| compound | symmetry | case | functional | remark | result | experiment |
|---|---|---|---|---|---|---|
| monoclinic SnGe3O8 | C2/m, No. 12 | - | MACE-MPA-0 (machine-learned potential) | - | atomic volume 10.4 A^3/atom | - |
| cubic Mn3Ni4ZnO12 | Im-3, No. 204 | - | PBE+U | - | atomic volume 9.8 A^3/atom | - |
| monoclinic Y2ScInN4 | P2/m, No. 10 | (001) in-plane biaxial strain of -2.4% | HSE06 | - | theoretical VBM–CBM gap 1.73 eV | - |
| hexagonal Nb3GeS4O | P-6m2, No. 187 | - | LAK | doubtful: it includes the strain energy of another functional's geometry | heat of formation -0.69 eV atom⁻¹ | - |
| cubic TiCo | Pm-3m, No. 221 | (001) in-plane biaxial strain of -3% | PET-OMat-S (machine-learned potential) | not the ground state | lowest Γ-point phonon frequency excluding acoustic modes (imaginary reported as negative) 221.5 1/cm | - |
| monoclinic LiZn2O3 | C2/c, No. 15 | - | PBEsol | doubtful | density of states N(E) averaged over approximately EF ± 0.4 eV 0.581 states/eV per atom | - |
| monoclinic CrBr2 (chromium dibromide) | C2/m, No. 12 | - | rVV10 | not the ground state | net magnetization 1.33 Bohr magnetons per atom | - |
| L10 iron palladium | P4/mmm, No. 123 | - | PBEsol | - | net magnetization 1.61 Bohr magnetons per atom | FePd (alloy, Fm-3m): saturation moment per atom = 1.685 μB (magnetic induction) |
| BiSbTe3 | P21/m | - | PBE+D3(BJ) | - | unit-cell parameter a 7.498 Å; b lattice parameter 4.328 Å; lattice constant c 10.34 Å; mass per unit volume 7.279 g/cm3; average nearest-neighbor distance ⟨dNN⟩ 3.034 Å | - |
| InGa3O6 | Cm | -3% biaxial strain in the (010) plane, other dimensions held | B3LYP | - | theoretical VBM–CBM gap 4.08 eV | (In0.25Ga0.75)2O3 (alloy): band gap = 4.55 eV (PLD film) |
| cubic CuNi4GaSe8 | F-43m, No. 216 | - | PBEsol | - | density of states N(E) averaged over approximately EF ± 0.4 eV 0.583 states/eV per atom | - |
| zinc-blende InP | F-43m | +2% biaxial strain in the (001) plane | Vashishta (force field) | - | E_strain 5.757 meV/atom; average in-plane stress (tensile positive) 1.790 GPa | - |
| tetragonal CaCdO2 | P4/mmm, No. 123 | +3.6% biaxial strain parallel to (001), zero out-of-plane strain | PBE | - | lowest Γ-point phonon frequency excluding acoustic modes (imaginary reported as negative) 102.8 1/cm | - |
| PbMg5S3Se3 | Cm | at 8 GPa | HSE06@PBE | - | theoretical lowest direct bandgap 2.619 eV | - |
| monoclinic LaLuS3 | C2/m, No. 12 | - | r2SCAN | - | average first-shell bond length around the S site 3.022 Å | - |
| wurtzite lithium chloride | - | under uniaxial strain of -0.8% in the [0001] direction | RPBE | - | E_strain 0.102 meV/atom; tension-positive uniaxial stress -0.180 GPa | - |